Simulation summary

With r²SCAN, we obtain for Sc2Sb (space group P4/nmm) a volume per atom of 23.2 Å3/atom. When Sc2Sb (P4/nmm) is measured, the volume is 23.09 Å³/atom (293 K, diffraction).
With r²SCAN, we obtain for LaCo5P3 (space group Cmcm, No. 63) a volume per atom of 13.1 Å3/atom.